crystal & symmetry & system & method & remark & result & measured \\
\hline
CuIn6Sb2 & P-62m & P-62m order with 42% unlike pairs & PET-OMAD-S (machine-learned potential) & - & ω_max(Γ) of the simulation cell 141.7 1/cm; energy relative to the P-62m ordering with 50% unlike pairs 50.60 meV atom⁻¹ & - \\
CaSnO3 & P4/mbm, tetragonal & - & r2SCAN meta-GGA & - & lowest photon energy hν with α ≥ 10 μm⁻¹ 4.479 eV; reflectance R at λ = 589 nm 11.00 %; real part of the complex refractive index at 589 nm 1.993; 589 nm extinction coefficient 0.000; real part of the complex refractive index at 193 nm 2.434; 193 nm extinction coefficient 0.438 & - \\
GeH3Cl & Cmc21, orthorhombic & - & r2SCAN+D3(BJ) & - & heat of formation -0.25 eV per atom & - \\
LaZnAl2Si & I4mm, tetragonal & - & optB86b-vdW & - & D(E) averaged from about 0.2 eV below to about 0.2 eV above E_F 0.497 states/eV per atom & - \\
Lu3PdNi2 & P4/mmm, tetragonal & - & r2SCAN meta-GGA & - & B_0 106 GPa & - \\
Ca3Ti2O7 & I4/mmm, tetragonal & - & DFT (PBEsol) & - & heat of formation -3.17 eV per atom & Ca3Ti2O7 (Cmc21): formation enthalpy = -3950.5 kJ/mol (298 K) \\
CCrMo & P3m1, trigonal & - & r2SCAN meta-GGA & - & D(E) averaged from about 0.2 eV below to about 0.2 eV above E_F 0.659 states/eV per atom & - \\
AgInS2O8 & C2/m, monoclinic & - & HSE06 hybrid DFT & - & calculated band gap 4.27 eV & - \\
NbIrCoAl & P42/mmc & - & r2SCAN meta-GGA & - & reflectance R at λ = 589 nm 50.57 %; real part of the complex refractive index at 589 nm 4.751; 589 nm extinction coefficient 2.317; real part of the complex refractive index at 193 nm 1.726; 193 nm extinction coefficient 2.297 & - \\
CsCl-type CsBr & Pm-3m & -1.6% biaxial strain in the (110) plane & r2SCAN meta-GGA & - & E_strain 2.384 meV atom⁻¹; mean in-plane stress σ_∥ (positive = tensile) -0.559 GPa & - \\
BaSrPb2S4 & P2/m, monoclinic & - & r2SCAN meta-GGA & - & CBM effective mass 0.30 m_e & - \\
Hf3CoNi2Si3 & P3m1, trigonal & - & SevenNet-0 (machine-learned potential) & without LO-TO splitting & top zone-centre optical mode 343 1/cm & - \\
BeO & P42/mnm, tetragonal & - & PET-OMAD-S+D3(BJ) (machine-learned potential) & - & lowest q = 0 optical phonon frequency ν_opt (minus sign if imaginary) 151.6 1/cm & - \\
C10H10Br2N2 & P-1, triclinic & at a pressure of 2 GPa & rVV10 & without LO-TO splitting & top zone-centre optical mode 3162 1/cm & - \\
Cs4Ca2Cl4IBr3 & Amm2 & -0.5% uniaxial strain along [010] & r2SCAN meta-GGA & - & E_strain 0.130 meV atom⁻¹; σ (uniaxial, tension positive) -0.157 GPa & - \\
KHgN3O6 & R3, rhombohedral & - & DFT (PBEsol) & - & lowest q = 0 optical phonon frequency ν_opt (minus sign if imaginary) 62.73 1/cm; mean clamped-ion dielectric constant 3.665; direction-averaged n(0) 1.914; refractive index difference n_e − n_o -0.035 & - \\
Lu4AuCu2Ga & R-3m, rhombohedral & fixed Sc4AuCu2Ga cell & DFT (PBEsol) & - & D(E) averaged from about 0.2 eV below to about 0.2 eV above E_F 0.591 states/eV per atom; VRH shear modulus G 48.10 GPa; VRH Young's modulus 129.8 GPa; elastic tensor component C11 222.7 GPa; elastic tensor component C12 109.7 GPa; elastic tensor component C13 96.88 GPa & - \\
MoPtTi & Cmmm, orthorhombic & - & HSE06 hybrid DFT & - & D(E) averaged from about 0.2 eV below to about 0.2 eV above E_F 0.645 states/eV per atom & - \\
CaCdMo2O8 & I-4, tetragonal & - & HSE06 hybrid DFT & - & calculated lowest direct bandgap 4.208 eV; median photon energy of the optical transitions 8.726 eV & - \\
La2RhPt3Ge4 & P-4m2, tetragonal & - & DFT (PBEsol) & doubtful & D(E) averaged from about 0.2 eV below to about 0.2 eV above E_F 0.596 states/eV per atom & - \\
Ti5WMn4 & P4/mmm, tetragonal & at a pressure of 12 GPa & DFT (PBEsol) & - & average volume per atom 12.6 A^3/atom & - \\
ScZn3AlO6 & R3m, rhombohedral & (11-20) plane strained biaxially by -0.75% & HSE06 hybrid DFT & - & calculated lowest direct bandgap 3.873 eV; E_strain 1.203 meV atom⁻¹; mean in-plane stress σ_∥ (positive = tensile) -2.073 GPa & - \\
CaF2 & Fm-3m, cubic & (110) plane strained biaxially by -1.5% & HSE03 & - & calculated lowest direct bandgap 9.385 eV; hole effective mass (harmonic mean over directions) 1.862 m_e & unstrained CaF2 (Fm-3m): smallest direct gap = 12.1 eV (far-UV reflectance) \\
Hf4Zr4Mo3WIr4 & P-43m & +1.5% biaxial strain in the (001) plane & PET-MAD-S 1.6 (machine-learned potential) & - & average volume per atom 18.2 A^3/atom & - \\
VOBr2 & Immm, orthorhombic & in the ferromagnetic phase & r2SCAN+D3(BJ) & - & cell length a 3.593 Å; unit-cell parameter b 3.643 Å; unit-cell edge length c 12.74 Å; mass per unit volume 4.517 g/cm^3; mean distance to the closest neighbouring atom 2.168 Å & - \\
Sc4FeAl3 & P4/mmm & +2.4% biaxial strain in the (001) plane & revTPSS & - & D(E) averaged from about 0.2 eV below to about 0.2 eV above E_F 0.376 states/eV per atom & - \\
UIrGa5 & P4/mmm, tetragonal & +0.5% [100] uniaxial strain & HSE06 hybrid DFT & - & calculated band gap 0.00 eV & - \\
Fe4Pd4Ni & I4/mmm, tetragonal & - & MACE-MPA-0 (machine-learned potential) & - & elastic tensor component C44 97.33 GPa; ν_VRH 0.330; longitudinal wave velocity of the polycrystalline aggregate 5.042 km/s; speed of sound (shear waves, polycrystal) 2.540 km/s; Debye temperature derived from elastic moduli 354.7 K & - \\
Mo2W2PdPt7 & Pmm2, orthorhombic & (001) plane strained biaxially by +0.75% & r2SCAN meta-GGA & - & largest Pt–ligand distance in the first coordination shell 2.833 Å; lattice strain perpendicular to the (001) planes -0.502 % & - \\
C10H6Ga2F4N4 & C2/m & - & r2SCAN+D3(BJ) & - & shortest F–neighbor distance in the first coordination shell 1.761 Å; largest F–ligand distance in the first coordination shell 1.761 Å & - \\
Pb2Sn2MgS5 & R3m, rhombohedral & at a pressure of 8 GPa & DFT (PBEsol) & - & D(E) averaged from about 0.2 eV below to about 0.2 eV above E_F 0.068 states/eV per atom & - \\
Nb5Co2 & I4/mmm, tetragonal & - & MACE-MPA-0 (machine-learned potential) & - & VRH shear modulus G 50.16 GPa; VRH Young's modulus 139.1 GPa; elastic tensor component C11 284.9 GPa; elastic tensor component C12 169.7 GPa; elastic tensor component C13 150.1 GPa; elastic tensor component C33 326.0 GPa & - \\